Formula, Symmetry, Case, measured, Functional, Remark, Highest Γ-point phonon frequency [1/cm]
hexagonal niobium diboride, -, +2% biaxial strain in the (11-20) plane, -, DFT (r2SCAN), without LO-TO splitting, 800
GeSi3, P-4m2, -, "Si0.75Ge0.25 (diamond-type random alloy, Fd-3m): highest zone-centre phonon = 502 cm⁻¹ (film, 300 K, Raman scattering)", DFT (PBEsol), without LO-TO splitting, 486
YSn3, Pm-3m, on the lattice of YIn3, -, DFT (PBEsol), without LO-TO splitting, 169
zinc-blende ZnSe, F-43m, -, "highest zone-centre phonon = 205 cm⁻¹ (zinc blende, powder, 300 K, Raman scattering)", Stillinger-Weber (force field), without LO-TO splitting, 338